1. Au3Cd in Pm-3m: PBEsol volume per atom 18 Å³/atom; vs expt.: Au3Cd (P4/mmm): volume = 17.46 Å³/atom (diffraction)